Simulation summary

compound  space group  case  theory  remark  result  experiment
Co1 Pb2 S4 Zn1  P4/mmm  P = 1 GPa  WC  -  DOS near EF (about ±0.2 eV) 0.570 states/eV per atom; spin polarization near EF -74.46 %; max. atomic spin moment ms 1.420 μB  -
alpha-manganese monoarsenide  -  -  LAK  doubtful: it includes the strain energy of another functional's geometry  E_f -0.27 eV atom⁻¹  formation enthalpy -57.3 kJ/mol (kaneite, single crystal, 298.15 K)
Al7P4As3  Cm  -  DFT-PBEsol  doubtful  conduction-band effective mass 0.31 m0  -
ordered Sn0.25Ge0.25Si0.5O2  Cmm2  -2% biaxial strain parallel to (001)  optB86b-vdW  -  conduction-band effective mass 0.34 m0  -
BeCdSSe  R3m  -  PET-MAD-S 1.6+D3(BJ) (machine-learned potential)  -  Voigt–Reuss–Hill shear modulus 29.15 GPa; Young's modulus (Voigt–Reuss–Hill average) 76.20 GPa; elastic constant C11 99.91 GPa; elastic constant C12 40.06 GPa; elastic constant C13 42.78 GPa; elastic constant C33 153.3 GPa  -
Eu1 Ge2 Pd2  P4/nmm  -  PET-OMat-S (machine-learned potential)  -  Voigt–Reuss–Hill shear modulus 23.53 GPa; Young's modulus (Voigt–Reuss–Hill average) 64.91 GPa; elastic constant C11 118.2 GPa; elastic constant C12 56.48 GPa; elastic constant C13 88.23 GPa; elastic constant C33 127.0 GPa  -
ordered Zr0.125Ti0.875Si  Amm2  -  DFT-PBEsol  -  distance from silicon to the furthest atom in its first coordination sphere 3.108 angstrom  -
tetragonal calcium titanium trioxide  -  +2.4% biaxial strain parallel to (001)  DFT-r2SCAN  -  (001) out-of-plane strain -1.408 %  -
matlockite (PbFCl)  P4/nmm  +1.5% biaxial strain parallel to (001)  DFT-PBE  -  a-axis length 4.205 angstrom; unit-cell edge length c 7.218 angstrom; density 6.807 g/cm³; mean nearest-neighbour distance 2.768 angstrom; distance from fluorine to the closest atom in its first coordination shell 2.575 angstrom; distance from fluorine to the furthest atom in its first coordination sphere 2.575 angstrom  unstrained PbFCl (matlockite, P4/nmm): a = 4.106, c = 7.23 Å; unstrained PbFCl (matlockite, P4/nmm): density 7.12 g/cm³ (measured specific gravity)
ordered Zr0.5Ti0.5Ta2Si6  P2  -  vdW-DF-cx  doubtful: it includes the strain energy of another functional's geometry  E_f -0.57 eV atom⁻¹  -
ordered WVGe1.5Si2.5  Pm  -  DFT-PBE  doubtful: it includes the strain energy of another functional's geometry  E_f -0.20 eV atom⁻¹  -
Ge1 Hf1 N4 Sn2  Cm  -  PET-OMat-S (machine-learned potential)  -  B0 83 GPa  -
2H-metallic silver  -  relaxed from hcp  PET-OMAD-S (machine-learned potential)  -  cell volume per atom 16.6 Å³/atom  volume 17.81 Å³/atom (diffraction)
Li5 O5 Sb1  C2/m  -3% [001] uniaxial strain  DFT-PBE  -  cell volume per atom 10.1 Å³/atom  unstrained Li5 O5 Sb1 (C2/m): volume 9.64 Å³/atom (diffraction)
beta-brass (CuZn)  -  -  vdW-DF-cx  -  DOS near EF (about ±0.4 eV) 0.236 states/eV per atom  -
TaI4  P4/mcc  -  DFT-PBEsol  -  cell volume per atom 44.0 Å³/atom  -
Ge3Si5  Cm  +1.5% uniaxial strain along [100], other dimensions held  GFN1-xTB (tight binding)  -  directionally averaged hole effective mass (harmonic mean) 0.190 m0; total energy per atom referenced to zero strain 2.289 meV atom⁻¹; uniaxial stress (+ tensile, − compressive) 2.125 GPa  -
Nb1 O8 V2 W1  Cmm2  -  SevenNet-0 (machine-learned potential)  doubtful: it relaxed to a cell whose proportions differ from the given one's by over 8%; without LO-TO splitting  highest optical phonon frequency at Γ 811 cm⁻¹  -
ordered Ta0.5Nb0.5C  P-6  +2.4% biaxial strain parallel to (0001)  DFT-r2SCAN  -  (0001) out-of-plane strain -1.848 %  -
C1 N1 Ru1 W1  Pmm2  -  MS2  -  DOS near EF (about ±0.2 eV) 0.550 states/eV per atom; mean magnitude of the group velocity on the Fermi surface 3.815 10⁵ m/s; spin polarization near EF -18.31 %; max. atomic spin moment ms 0.374 μB  -
Bi3 Sb1 Se1 Te5  Pm  -0.8% [100] uniaxial strain  PBE+D3(BJ)  -  a-axis length 7.413 angstrom; cell length b 4.321 angstrom; unit-cell edge length c 10.32 angstrom; density 7.570 g/cm³; mean nearest-neighbour distance 3.009 angstrom; distance from tellurium to the closest atom in its first coordination shell 2.987 angstrom  -
K2Ta4Cr2O13  C2/m  -  PBE+U  -  magnetization M 0.38 μB per atom  -
Si4 Ta1 Ti1 W2  Pmm2  -  DFT-PBE  -  cell volume per atom 15.3 Å³/atom  -
ordered Cd0.75Zn0.25S0.25Se0.75  R3m  -  PET-OMat-S (machine-learned potential)  -  elastic constant C44 15.91 GPa; Hill-averaged Poisson ratio 0.333; polycrystalline longitudinal sound velocity 3.785 km/s; transverse elastic wave velocity in the polycrystal 1.896 km/s; Debye temperature from elastic wave velocities 210.4 K  -
C3 N8 Si3  P-6  -  PET-OMAD-S+D3(BJ) (machine-learned potential)  -  E_f -0.33 eV atom⁻¹  -
TaNiAl2  I4/mmm  -  EAM (force field)  doubtful: it relaxed to a cell whose proportions differ from the given one's by over 8%; without LO-TO splitting  highest optical phonon frequency at Γ 312 cm⁻¹  -
Ga5 In5 La2 Ni1  I-4m2  -1.6% biaxial strain parallel to (001)  DFT-r2SCAN  -  DOS near EF (about ±0.4 eV) 0.344 states/eV per atom  -
C1 Si4  C2/m  -  PET-OMAD-S (machine-learned potential)  -  cell volume per atom 16.1 Å³/atom  -
scandium monoselenide (ScSe)  Fm-3m  in the YSe lattice  PW91  -  DOS near EF (about ±0.2 eV) 0.847 states/eV per atom; mean magnitude of the group velocity on the Fermi surface 5.022 10⁵ m/s  -
Ba2 Nb1 O6 Zr1  P4/mmm  -  SevenNet-0 (machine-learned potential)  without LO-TO splitting  highest optical phonon frequency at Γ 594 cm⁻¹  -
copper monobromide (CuBr)  -  free-standing 2D crystal, in the CuI lattice  DFT-PBEsol  -  wavenumber of the lowest-lying optical phonon at the Brillouin zone centre (negative if imaginary) -29.53 cm⁻¹  -
Li1 S2 Y1  R-3m  in the LiScS2 lattice  DFT-PBEsol  -  theoretical bandgap 1.26 eV  -